DFT results

Q: What does PBEsol give for orthorhombic SrAu₂CuGe in Imm2?
A: The ΔHf is -0.40 eV/atom.

Q: What does LDA give for monoclinic Hf₂PtSe₂S₂Te₂ in Cm (remark: doubtful: it includes the strain energy of another functional's geometry)?
A: The ΔHf is -0.91 eV/atom.

Q: What does revTPSS give for MnCo2Sn in Fm-3m (remark: doubtful: it includes the strain energy of another functional's geometry)?
A: The ΔHf is -0.23 eV/atom.
In the lab, MnCo2Sn (Fm-3m) shows a formation enthalpy of -62.5 kJ/mol (give or take 0.029, at 298 K, by direct synthesis calorimetry).

Q: What does PET-OMAD-S (machine-learned potential) give for orthorhombic In₄N₂AsSb in Pmm2?
A: The ΔHf is 0.16 eV/atom.

Q: What does HSE06 give for Li2SrPbAs2 in P-3m1?
A: The ΔHf is -0.77 eV/atom.

Task: estimate the r²SCAN result for Ca2ThTeS3 in Amm2.
Answer: ΔHf -2.17 eV/atom

Task: estimate the r²SCAN result for cubic SrPdF₆ in Fm3̄m.
Answer: ΔHf -2.52 eV/atom

Task: estimate the r²SCAN result for 2H delafossite CuAlO₂.
Answer: ΔHf -2.34 eV/atom

Q: What does LDA give for orthorhombic InAlAsSb in P222₁?
A: The ΔHf is -0.22 eV/atom.

Task: estimate the rVV10 result for monoclinic HfZrTiSeS₅ in Cm.
Answer: ΔHf -1.53 eV/atom

Task: estimate the r²SCAN+rVV10 result for HfTi2N2 in Immm.
Answer: ΔHf -1.78 eV/atom

Q: What does r²SCAN give for tetragonal RuNi₈ in I4/mmm?
A: The ΔHf is 0.03 eV/atom.

Q: What does HSE06 give for orthorhombic TiV₂Mo₉ in Immm?
A: The ΔHf is -0.11 eV/atom.

Task: estimate the PET-OMAD-S (machine-learned potential) result for rhombohedral InB₃Sb₂As₂ in R3m.
Answer: ΔHf 0.29 eV/atom

Task: estimate the PET-OMat-S (machine-learned potential) result for LaAg3Ga in Cm.
Answer: ΔHf -0.29 eV/atom

Q: What does r²SCAN give for rhombohedral Ga₃B₂NP₄ in R3m?
A: The ΔHf is -0.25 eV/atom.